Simulation summary

We ran r²SCAN on U3Ni3As4 [I-43d] and found that its maximum magnetic moment on an individual atom is 1.94 μB, its magnetic polarization J is 0.39 T and its ferromagnetic stabilization energy relative to the lowest competing magnetic order is 1 meV per magnetic atom.
We ran PBEsol on Ca2Y3Ge3 [P63/mcm] (remark: the magnetic order is undecided) and found that its maximum magnetic moment on an individual atom is 0.06 μB, its magnetic polarization J is 0.04 T and its absolute spin polarisation at the Fermi level is 7 %.
We ran r²SCAN on KCuNpS3 [Cmcm] (remark: the magnetic order is undecided) and found that its maximum magnetic moment on an individual atom is 2.98 μB and its magnetic polarization J is 0.24 T.
We ran r²SCAN on CoRhGe2 [Pmc21] and found that its maximum magnetic moment on an individual atom is 0.96 μB, its magnetic polarization J is 0.00 T, its absolute spin polarisation at the Fermi level is 0.00 % and its ferromagnetic stabilization energy relative to the lowest competing magnetic order is -22 meV per magnetic atom.
When Mn6In2C3 [P42/m] is calculated with r²SCAN, the maximum magnetic moment on an individual atom is 2.86 μB, the magnetic polarization J is 1.30 T, the absolute spin polarisation at the Fermi level is 40 % and the ferromagnetic stabilization energy relative to the lowest competing magnetic order is 34.5 meV per magnetic atom.
We ran r²SCAN on Ba2V2O5 [P4/mmm] and found that its maximum magnetic moment on an individual atom is 1.27 μB, its magnetic polarization J is 0.00 T, its absolute spin polarisation at the Fermi level is 0.00 % and its ferromagnetic stabilization energy relative to the lowest competing magnetic order is -39 meV per magnetic atom.
When FeB [R-3m] is calculated with r²SCAN, the maximum magnetic moment on an individual atom is 2.47 μB, the magnetic polarization J is 0.00 T, the absolute spin polarisation at the Fermi level is 0.00 % and the ferromagnetic stabilization energy relative to the lowest competing magnetic order is -70 meV per magnetic atom. Measurements on FeB (Pnma) find an ordered moment of 1.1 μB (for Fe, 4 K, magnetisation). Measurements on FeB (beta-FeB type, Pnma) find a saturation moment per atom of 0.55 μB (4 K, magnetometry).
When Ta5S8 [C2/m] is calculated with r2SCAN+rVV10, the maximum magnetic moment on an individual atom is 0.23 μB, the magnetic polarization J is 0.00 T, the absolute spin polarisation at the Fermi level is 0.00 % and the ferromagnetic stabilization energy relative to the lowest competing magnetic order is -6 meV per magnetic atom.
We ran r²SCAN on Ti2Fe4BeAl [P4/mmm] and found that its maximum magnetic moment on an individual atom is 2.15 μB, its magnetic polarization J is 0.68 T and its absolute spin polarisation at the Fermi level is 20 %.
We ran r²SCAN on Ni5Pd2 [Ibam] and found that its maximum magnetic moment on an individual atom is 0.90 μB, its magnetic polarization J is 0.62 T, its absolute spin polarisation at the Fermi level is 75 % and its ferromagnetic stabilization energy relative to the lowest competing magnetic order is 51 meV per magnetic atom.
When KCu9MgMnSb4S13 [C2] is calculated with HSE06 (remark: the magnetic order is undecided), the maximum magnetic moment on an individual atom is 4.26 μB, the magnetic polarization J is 0.10 T and the ferromagnetic stabilization energy relative to the lowest competing magnetic order is -0.1 meV per magnetic atom.
We ran r²SCAN on Mo2CoAs3 [P63/mmc] (remark: the magnetic order is undecided) and found that its maximum magnetic moment on an individual atom is 0.22 μB, its magnetic polarization J is 0.00 T, its absolute spin polarisation at the Fermi level is 0.00 % and its ferromagnetic stabilization energy relative to the lowest competing magnetic order is -1 meV per magnetic atom.
We ran r²SCAN on C15b HfNi5 and found that its maximum magnetic moment on an individual atom is 0.64 μB, its magnetic polarization J is 0.24 T, its absolute spin polarisation at the Fermi level is 59 % and its ferromagnetic stabilization energy relative to the lowest competing magnetic order is 51 meV per magnetic atom.
When InMoF6 [R-3] is calculated with HSE06 (remark: the magnetic order is undecided), the maximum magnetic moment on an individual atom is 1.75 μB and the magnetic polarization J is 0.00 T.
We ran r²SCAN on LuFeCo [Imma] and found that its maximum magnetic moment on an individual atom is 2.66 μB, its magnetic polarization J is 0.82 T, its absolute spin polarisation at the Fermi level is 33 % and its ferromagnetic stabilization energy relative to the lowest competing magnetic order is 136 meV per magnetic atom.
We ran r2SCAN+rVV10 on Ni23Ge6Se4 [C222] (remark: the magnetic order is undecided) and found that its maximum magnetic moment on an individual atom is 0.19 μB, its magnetic polarization J is 0.00 T, its absolute spin polarisation at the Fermi level is 0.00 % and its ferromagnetic stabilization energy relative to the lowest competing magnetic order is 0.0 meV per magnetic atom.
We ran r²SCAN on KGd2H2S2 [R-3m] and found that its maximum magnetic moment on an individual atom is 6.96 μB, its magnetic polarization J is 0.00 T, its absolute spin polarisation at the Fermi level is 0.00 % and its ferromagnetic stabilization energy relative to the lowest competing magnetic order is -7 meV per magnetic atom.
We ran r²SCAN on Mn12BP23 [P1] (remark: the magnetic order is undecided) and found that its maximum magnetic moment on an individual atom is 3.12 μB, its magnetic polarization J is 0.07 T and its absolute spin polarisation at the Fermi level is 16 %.
We ran r2SCAN+U on FeTaO4 [P2/c] and found that its maximum magnetic moment on an individual atom is 4.02 μB, its magnetic polarization J is 0.00 T and its ferromagnetic stabilization energy relative to the lowest competing magnetic order is -16 meV per magnetic atom. In experiments on FeTaO4 (P42/mnm), the ordered moment is 2.96 μB (for Fe, 77 K).
We ran r²SCAN on MnRh2ZnSb [I4/mmm] and found that its maximum magnetic moment on an individual atom is 4.14 μB, its magnetic polarization J is 0.00 T, its absolute spin polarisation at the Fermi level is 0.00 % and its ferromagnetic stabilization energy relative to the lowest competing magnetic order is -8 meV per magnetic atom.
We ran r²SCAN on MnPdAu [P1] and found that its maximum magnetic moment on an individual atom is 4.23 μB, its magnetic polarization J is 0.00 T, its absolute spin polarisation at the Fermi level is 0.00 % and its ferromagnetic stabilization energy relative to the lowest competing magnetic order is -29 meV per magnetic atom.
When CoZr4(AsO4)6 [Pc] is calculated with r2SCAN+U (remark: the magnetic order is undecided), the maximum magnetic moment on an individual atom is 2.55 μB, the magnetic polarization J is 0.06 T and the ferromagnetic stabilization energy relative to the lowest competing magnetic order is 0.0 meV per magnetic atom.
When PrTh3Al8 [Pmmn] is calculated with r²SCAN (remark: 4f moments left out), the maximum magnetic moment on an individual atom is 0.21 μB, the magnetic polarization J is 0.01 T and the absolute spin polarisation at the Fermi level is 15 %.
When Sr6MgFe2WO14 [P4/n] is calculated with r2SCAN+U (remark: the magnetic order is undecided), the maximum magnetic moment on an individual atom is 3.49 μB, the magnetic polarization J is 0.30 T, the absolute spin polarisation at the Fermi level is 100 % and the ferromagnetic stabilization energy relative to the lowest competing magnetic order is 0.0 meV per magnetic atom.